{"formula": "InLiOTe", "sg": "Pmm2", "case": "+1.6% biaxial strain in (001), no Poisson relaxation", "xc": "PBEsol+D3", "density of states within about 0.2 eV of the Fermi level [states/eV per atom]": 0.234, "mean Fermi velocity [10⁵ m/s]": 4.390}
{"formula": "CoSe", "sg": "P6_3/mmc", "xc": "DFT-PBE", "density of states within about 0.2 eV of the Fermi level [states/eV per atom]": 0.968, "mean Fermi velocity [10⁵ m/s]": 3.259, "spin polarisation near the Fermi level [%]": 3.21}
{"formula": "T′-CuLa2O4", "xc": "WC", "remark": "doubtful", "density of states within about 0.2 eV of the Fermi level [states/eV per atom]": 0.171}
{"formula": "Sn4PbGe3", "sg": "Pm", "xc": "r²SCAN+rVV10", "density of states within about 0.2 eV of the Fermi level [states/eV per atom]": 0.073}
{"formula": "Al4NPAs2", "sg": "Pmm2", "xc": "r²SCAN+rVV10", "density of states within about 0.2 eV of the Fermi level [states/eV per atom]": 0.164}
{"formula": "Hf3NbN4", "sg": "Pm-3m", "xc": "rev-vdW-DF2", "density of states within about 0.2 eV of the Fermi level [states/eV per atom]": 0.403}
{"formula": "Nb2SeS", "sg": "P-6m2", "xc": "DFT-PBE", "density of states within about 0.2 eV of the Fermi level [states/eV per atom]": 0.748, "mean Fermi velocity [10⁵ m/s]": 4.449}
{"formula": "InLi4Ge", "sg": "P-6m2", "xc": "DFT-PBE", "density of states within about 0.2 eV of the Fermi level [states/eV per atom]": 0.324}
{"formula": "FeCuK2Br6", "sg": "P4/mmm", "xc": "DFT-PBE", "density of states within about 0.2 eV of the Fermi level [states/eV per atom]": 0.482, "spin polarisation near the Fermi level [%]": -46.34}
{"formula": "NbTaS5", "sg": "Amm2", "case": "3 GPa", "xc": "DFT-r2SCAN", "density of states within about 0.2 eV of the Fermi level [states/eV per atom]": 0.516}
{"formula": "NiCo", "sg": "Pm-3m", "xc": "DFT-PBEsol", "density of states within about 0.2 eV of the Fermi level [states/eV per atom]": 1.786, "mean Fermi velocity [10⁵ m/s]": 2.193, "spin polarisation near the Fermi level [%]": -79.67, "largest spin moment on one atom [μB]": 1.656, "energy relative to the P2/m structure [meV/atom]": 168.7, "measured": "NiCo (alloy, Fm-3m): ordered moment = 1.8 μB (for Co, neutron diffuse scattering)"}
{"formula": "Ag2CoBi", "sg": "Fm-3m", "case": "on the lattice of Ag2CoSn", "xc": "DFT-PBEsol", "remark": "doubtful", "density of states within about 0.2 eV of the Fermi level [states/eV per atom]": 1.334, "mean Fermi velocity [10⁵ m/s]": 1.934, "spin polarisation near the Fermi level [%]": -79.99}
{"formula": "ScMgGe2", "sg": "Amm2", "case": "-1.6% biaxial strain parallel to (001)", "xc": "DFT-PBEsol", "density of states within about 0.2 eV of the Fermi level [states/eV per atom]": 0.440, "mean Fermi velocity [10⁵ m/s]": 4.583, "energy relative to the unstrained cell [meV/atom]": 5.972, "mean in-plane stress, positive in tension [GPa]": -3.182}
{"formula": "ZrSiSe4", "sg": "P-4m2", "case": "2 GPa", "xc": "rSCAN", "density of states within about 0.2 eV of the Fermi level [states/eV per atom]": 0.158}
{"formula": "Sn2SbAuTe5", "sg": "P3m1", "xc": "DFT-r2SCAN", "density of states within about 0.2 eV of the Fermi level [states/eV per atom]": 0.573}
{"formula": "L12 Pd3Fe", "sg": "Pm-3m", "case": "+2.4% biaxial strain in the (001) plane, other dimensions held", "xc": "PW91", "density of states within about 0.2 eV of the Fermi level [states/eV per atom]": 0.729, "mean Fermi velocity [10⁵ m/s]": 3.303, "spin polarisation near the Fermi level [%]": -43.76, "largest spin moment on one atom [μB]": 3.408, "measured": "unstrained Pd3Fe (Cu3Au type, Pm-3m): ordered moment = 2.73 μB (for Fe, 300 K, neutron diffraction and magnetization)"}
{"formula": "NiCoGe4", "sg": "R-3m", "case": "+1% [0001] uniaxial strain", "xc": "DFT-r2SCAN", "density of states within about 0.2 eV of the Fermi level [states/eV per atom]": 0.273}
{"formula": "A15-type V3Ge", "case": "cell parameters taken from V3Si", "xc": "DFT (LDA)", "density of states within about 0.2 eV of the Fermi level [states/eV per atom]": 1.536, "largest spin moment on one atom [μB]": 0.001}
{"formula": "FeMoB2", "sg": "Pmc2_1", "case": "+2% biaxial strain in (100), no Poisson relaxation", "xc": "DFT-PBEsol", "density of states within about 0.2 eV of the Fermi level [states/eV per atom]": 0.648, "spin polarisation near the Fermi level [%]": -40.61, "largest spin moment on one atom [μB]": 1.479, "energy relative to the unstrained cell [meV/atom]": 15.05, "mean in-plane stress, positive in tension [GPa]": 13.01}
{"formula": "SrPbNb2O6", "sg": "P4/mmm", "case": "-1% uniaxial strain along [001]", "xc": "DFT-PBEsol", "density of states within about 0.2 eV of the Fermi level [states/eV per atom]": 0.302}
{"formula": "CoLi6As2", "sg": "P-62m", "xc": "DFT (LDA)", "remark": "doubtful", "density of states within about 0.2 eV of the Fermi level [states/eV per atom]": 0.516}
{"formula": "CoAgAl2", "sg": "P4/mmm", "xc": "WC", "density of states within about 0.2 eV of the Fermi level [states/eV per atom]": 0.329, "mean Fermi velocity [10⁵ m/s]": 6.393, "spin polarisation near the Fermi level [%]": 7.02, "largest spin moment on one atom [μB]": 0.543}
{"formula": "TiZrSi2", "sg": "Pmmn", "case": "8 GPa", "xc": "DFT-PBEsol", "density of states within about 0.2 eV of the Fermi level [states/eV per atom]": 0.383}
{"formula": "NbW2TiSi4", "sg": "Pmm2", "case": "+2.4% [100] uniaxial strain", "xc": "PW91", "density of states within about 0.2 eV of the Fermi level [states/eV per atom]": 0.515}